Computed values

Formula	Space group	System	Theory	Volume [Å³ per atom]	experimental value
Cd$_{2}$GeTe$_{4}$	I-4, no. 82	-	vdW-DF3-opt2	32.9	-
gallium sulfide (Ga$_{2}$S$_{5}$)	C2/m, no. 12	-	MACE-MPA-0+D3(BJ) (machine-learned potential)	21.6	-
Cu2Sb-type MnAlGe	P4/nmm	at 10 GPa	DFT-PBEsol	13.5	MnAlGe (P4/nmm) at ambient pressure: volume 15.15 Å³/atom (diffraction)
Sc$_{2}$In$_{2}$BN$_{5}$	R3m, no. 160	-	DFT-PBEsol	10.6	-
NbWCN	Amm2, no. 38	-	SevenNet-0 (machine-learned potential)	11.2	-
gold aluminum silicide (AuAl$_{6}$Si$_{2}$)	P-62m, no. 189	-	MS-B86bl	16.8	-
Ba$_{4}$Ir$_{2}$Pt$_{2}$C$_{3}$N	Fmmm, no. 69	-	PET-OMat-S (machine-learned potential)	22.3	-
Ca$_{4}$Co intermetallic	Pm-3m, no. 221	-	DFT-PBEsol	32.3	-
InAlPSb	Pmm2, no. 25	-2% biaxial strain in the (001) plane	DFT (LDA)	26.0	-
V$_{2}$Au intermetallic	C2/m, no. 12	-1.6% uniaxial strain along [001]	hybrid DFT (HSE06)	14.5	-
Mg$_{2}$PN$_{3}$	Cmc2$_{1}$, no. 36	-	DFT-PBEsol	10.8	volume 10.87 Å³/atom (diffraction)
SrPtO3	Cmcm	-	DFT (r2SCAN)	12.5	-
zinc titanium oxide (Zn$_{6}$TiO$_{8}$)	Fm-3m, no. 225	-	PET-OMat-S (machine-learned potential)	10.8	-
BaGa2S2Se2	Cccm	-	DFT-PBEsol	26.7	-
Bi$_{2}$OS$_{2}$	Ibam, no. 72	-	DFT (LDA)	21.0	-
sodium molybdenum gallium fluoride (NaMoGa$_{2}$F$_{6}$)	Fm-3m, no. 225	-	r²SCAN+rVV10	14.9	-
Ta4AgPd5	Cmmm	-	PET-OMat-S (machine-learned potential)	16.4	-
Ga$_{2}$AlBP$_{4}$	P3m1, no. 156	-	DFT (LDA)	17.6	-
titanium nickel silicide (TiNiSi$_{4}$)	C2/m, no. 12	-	PET-OMat-S (machine-learned potential)	14.8	-
tetragonal MgZnCdBeSe4	I-4, tetragonal	-	hybrid DFT (HSE06)	23.4	-
Sr$_{6}$SiGeO$_{2}$	Imm2, no. 44	at 1 GPa	revPBE0	25.6	-
BaGa$_{3}$Al$_{4}$ intermetallic	P4/mmm, no. 123	-	N12	20.1	-
HfP$_{2}$ (hafnium diphosphide)	P6/mmm, no. 191	-	PET-OMAD-S (machine-learned potential)	15.6	-
Cd$_{2}$SSe	P-4m2, no. 115	+3% biaxial strain in the (110) plane	DFT-PBEsol	26.8	-
ZrPb2S5Se	P3m1	-	r²SCAN+rVV10	24.5	-
Zr$_{2}$TaRh$_{9}$ intermetallic	P-3m1, no. 164	-	r²SCAN+SOC	14.9	-
SnHfSi$_{2}$O$_{8}$	P2/m, no. 10	-	DFT-PBEsol	10.0	-
Na$_{2}$CdCl$_{2}$Br$_{2}$	I4/mmm, no. 139	-	SOGGA	28.1	-
Y2GeMoO8	I-4	-	DFT (r2SCAN)	11.9	-
AgSn4	Ccce	-	hybrid DFT (HSE06)	25.6	-
YZr$_{2}$Al intermetallic	P4/mmm, no. 123	-	DFT-PBEsol	21.8	-
cadmium silicide (CdSi)	Cmcm, no. 63	-	PET-OMat-S (machine-learned potential)	22.9	-